Calculated properties

We ran PBE on a (001) slab of rock salt vanadium carbide (4.2 Å slab) and found that its surface formation energy is 1.4 J/m². Experimentally, VC (Fm-3m) has a mean surface energy of 1.35 J/m².
When a (100) slab of orthorhombic MgNa₂Cl₄ [Pbam] (17.2 Å slab) is calculated with PBEsol, the valence band maximum below the vacuum level is 6.7 eV.
We ran LDA on the (11-20) surface of CdSiNSb [P3m1] (3.9 Å film) (remark: doubtful: it includes the strain energy of another functional's geometry) and found that its surface formation energy is 0.5 J/m².
When Ge on the Al site (Ge_Al) (site 3 of 4) in orthorhombic ordered In₀.₂Al₀.₈P₀.₆As₀.₄ [Imm2] (site fraction 1/12) is calculated with r2SCAN, the substitution energy is 2.3 eV.
When the (010) surface of GaAlO3 [Cc] (8.4 Å film) is calculated with SevenNet-0+D3(BJ) (machine-learned potential), the surface formation energy is 1.2 J/m².
When an ultrathin sheet of β-indium monoselenide (1L) is calculated with HSE06@PBE, the valence band maximum below the vacuum level is 6.4 eV.
When a (112̄0) slab of trigonal Mg₃SSeTe [P3m1] (8.6 Å slab) is calculated with PBE, the surface formation energy is 0.3 J/m².
We ran LDA on a (110) slab of tetragonal Al₂NiRu [P4/mmm] (8.4 Å slab) (remark: doubtful: it includes the strain energy of another functional's geometry) and found that its surface formation energy is 2.3 J/m².
We ran MACE-MPA-0 (machine-learned potential) on cubic InAgRbCsBr₆ [F4̄3m] (remark: doubtful: the cell is unstable against strain in DFT) and found that its compression modulus is 21 GPa.
When a (100) slab of tetragonal Ga₃PAs₂ [I4̄m2] (7.9 Å slab) is calculated with PBEsol, the surface formation energy is 0.7 J/m².
We ran PBE on O on the N site (O_N) (site 3 of 3) in hexagonal Nb₅HfN₆ [P6̄m2] (doped with 16.7% oxygen) and found that its electronic DOS in a window of about ±0.4 eV centered on the Fermi energy is 0.291 states/eV per atom.
When a (101) slab of tetragonal Fe₂KAs₂ [I4/mmm] (7.2 Å slab) is calculated with PBE, the electronic DOS in a window of about ±0.2 eV centered on the Fermi energy is 0.728 states/eV per atom, the spin polarisation in the vicinity of the Fermi level is -49.60 % and the largest atomic spin magnetic moment is 2.266 Bohr magnetons.
When the (0001) surface of beta-Ge3N4 [P63/m] (4.6 Å film) is calculated with LDA, the surface formation energy is 2.5 J/m².
We ran r2SCAN+D3(BJ) on monoclinic ZnCd₅O₆ [C2/m] (remark: doubtful: so small a gap may close between the k-points) and found that its theoretical band gap is 0.1 eV. Measurements on ZnCd5O6 (alloy, Fm-3m) find a band gap of 1.09 eV (film, ARPES).
We ran WC on a (0001) slab of 4H hexagonal silver (4.7 Å slab) (remark: doubtful: it includes the strain energy of another functional's geometry) and found that its surface formation energy is 1.0 J/m². When Ag (phase not stated) is measured, the mean surface energy is 1.12 J/m² (at melting point).
We ran PBEsol on a neutral Si vacancy in La2Al3Si [P-6m2] (24-atom cell) and found that its mean radial shift ⟨Δr⟩ of the defect's first neighbours (negative if inward) is -0.087 Å and its max. displacement of host atoms is 0.087 Å.
We ran PBE on trigonal Al₂CS [P3m1] (remark: doubtful: it includes the strain energy of another functional's geometry) and found that its ΔEf is -0.5 eV per atom.
We ran PBEsol on Cl substituting for Se in Cd3SeTe2 [I-4m2] (11.1% Cl) and found that its theoretical largest gap near EF is 0.422 eV and its theoretical energy separation between the highest filled and lowest empty states is 0.000 eV.
We ran PBE+D3(BJ) on S on the Br site (S_Br) (site 2 of 4) in monoclinic ordered Hf₀.₅Zr₀.₅Br₄ [P2] (site fraction 1/32) and found that its substitution energy is 2.4 eV.
We ran HSE06 on Fe on the Ti site (Fe_Ti) (site 2 of 2) in orthorhombic lanthanum dititanate [Cmc2₁] (site fraction 1/8) (remark: doubtful) and found that its theoretical largest gap near EF is 2.276 eV. Experiment gives undoped La2Ti2O7 (P21) an optical gap of 4.0 eV.
We ran PBEsol on trigonal ordered CoTa₀.₅Nb₂.₅S₆ [P321] and found that its mean atomic volume is 16 Å³ per atom.
We ran LDA on a (101̄0) slab of rhombohedral PdMgO₂ [R3̄m] (4.4 Å slab) (remark: doubtful: it includes the strain energy of another functional's geometry) and found that its surface formation energy is 1.3 J/m².
We ran HSE06@PBE on a neutral As vacancy in As2Si3O9 [P63/m] (28-atom cell) and found that its theoretical largest gap near EF is 4.278 eV, its theoretical energy separation between the highest filled and lowest empty states is 1.570 eV, its net spin magnetisation per cell is 3 Bohr magnetons and its largest atomic spin magnetic moment is 0.545 Bohr magnetons.
When tetragonal ordered PbZr₀.₅Ti₀.₅O₃ [P4mm] is calculated with r2SCAN, the ΔEf is -2.6 eV per atom.
We ran PBEsol on the neutral Zr vacancy (V_Zr) in C14 zirconium dialuminide (36-atom supercell) and found that its electronic DOS in a window of about ±0.4 eV centered on the Fermi energy is 0.365 states/eV per atom.
When Bi on the Pb site (Bi_Pb) (site 1 of 3) in trigonal PbGe [P3m1] (site fraction 1/12) is calculated with PET-OMat-S (machine-learned potential), the substitution energy is 0.3 eV.
When the (11-20) surface of Pb3SSeTe [P3m1] (4.3 Å film) is calculated with PBEsol, the electron affinity (EA) is 3.2 eV.
When tetragonal AlNiRuTi [P4mm] is calculated with PBEsol, the ΔEf is -0.7 eV per atom.
When the neutral As vacancy (V_As) (next to 4 In) in orthorhombic ordered In₀.₇₅Ga₀.₂₅P₀.₅As₀.₅ [Pmm2] (32-atom supercell) is calculated with PBEsol, the mean radial shift ⟨Δr⟩ of the defect's first neighbours (negative if inward) is -0.261 Å and the max. displacement of host atoms is 0.532 Å.
When rhombohedral gallium(II) sulfide [R3m] is calculated with HSE06@PBE, the theoretical smallest valence-to-conduction band gap at the same k-point is 2.478 eV. In experiments on GaS (P63/mmc), the smallest direct gap is 2.79 eV (powder, diffuse reflectance).
We ran PBEsol on monoclinic ordered Mg₀.₂Zn₀.₈O [Cm] and found that its direction-averaged hole mass mh (harmonic mean) is 0.564 m_e.
When a neutral In vacancy in InPS4 [I-4] (30-atom cell) is calculated with PBE, the mean radial shift ⟨Δr⟩ of the defect's first neighbours (negative if inward) is 0.357 Å and the max. displacement of host atoms is 1.084 Å.